First-principles data

crystal	space group	system	experiment	theory	remark	result
K4PtP2S8	No. 2	-	-	r2SCAN meta-GGA	-	calculated smallest valence-to-conduction band gap at the same k-point 2.348 eV
WSeTe	No. 8	-	-	rVV10	-	volume 24.0 Å^3/atom
Tl2MgGeS4	No. 121	-	-	GGA-PBEsol	-	ΔH_f -0.65 eV/atom
Sc2PdAu3	P4mm	-	-	GGA-PBEsol	-	lowest zone-center optical phonon frequency (negative if imaginary) 68.61 cm⁻¹
Ag2Zn3	No. 166	-	-	PET-MAD-S 1.6 (machine-learned potential)	-	volume 15.3 Å^3/atom
LiTiRhPb	No. 216	+1% [001] uniaxial strain	-	PBEsol+DMFT	-	calculated band gap 0.89 eV
Al4BNPAs3	No. 8	-	-	TASK	-	hole effective mass (harmonic mean over directions) 0.460 m0
Ca2MgPAs	No. 36	under biaxial strain of +1.6% in the (010) plane	-	r2SCAN meta-GGA	-	static dielectric constant κ 15.0
AuSn2	Pnnm	+3% biaxial strain in the (010) plane	unstrained AuSn2 (Pbca): volume = 23.72 Å³/atom (diffraction)	r2SCAN meta-GGA	-	volume 25.9 Å^3/atom
HgMg5S3Se3	No. 156	-	-	HSE06 hybrid DFT	-	calculated smallest valence-to-conduction band gap at the same k-point 2.242 eV
ordered Sr0.5Ca0.5HfO3	No. 26	-	-	LMBJ	doubtful	hole effective mass (harmonic mean over directions) 5.115 m0
In2GaP3	I-4m2	-	-	r2SCAN meta-GGA	-	lowest zone-center optical phonon frequency (negative if imaginary) 66.95 cm⁻¹; average lattice thermal conductivity at room temperature 44.62 W/m·K; lattice thermal conductivity κ_⊥ (normal to c) at room temperature 48.45 W/m·K; Tr(κ_L)/3 at room temperature with zero isotopic mass variance 45.68 W/m·K